1. NaCoO2 (I-42d): r²SCAN+U volume 13.3 Å3/atom
2. AuK<sub>3</sub>Se<sub>2</sub> (R-3c, no. 167): r²SCAN+rVV10 volume 33.9 Å3/atom [observed: volume = 34.49 Å³/atom (diffraction)]
3. IrPTi (F-43m, no. 216): r²SCAN+rVV10 volume 15.9 Å3/atom
4. AlBO<sub>6</sub>Sc<sub>2</sub> (P2<sub>1</sub>/m, no. 11): DFT-PBEsol volume 11.2 Å3/atom
5. I<sub>3</sub>IrY<sub>3</sub> (P2<sub>1</sub>/m, no. 11): r²SCAN+rVV10 volume 31.8 Å3/atom
6. Mg<sub>2</sub>Pd<sub>3</sub>Ti (P-3m1, no. 164): DFT-PBEsol volume 15.5 Å3/atom
7. Ag<sub>2</sub>Cl<sub>6</sub>HgPb (R-3, no. 148), spin polarization neglected: r²SCAN+rVV10 volume 26.2 Å3/atom
8. Si<sub>3</sub>V<sub>2</sub>Zr<sub>3</sub> (P6<sub>3</sub>/mcm, no. 193): DFT-PBEsol volume 16.1 Å3/atom
9. CMgTi<sub>2</sub> (P6<sub>3</sub>/mmc, no. 194): DFT-r2SCAN volume 15.5 Å3/atom
10. Mo3Rh (Pm-3n): DFT-r2SCAN volume 15.2 Å3/atom
11. LiSn2S4 (C2/m): DFT-r2SCAN volume 21.9 Å3/atom
12. AlI<sub>2</sub>Pd<sub>5</sub> (I4/mmm, no. 139): rev-vdW-DF2 volume 20.3 Å3/atom [observed: volume = 20.07 Å³/atom (diffraction)]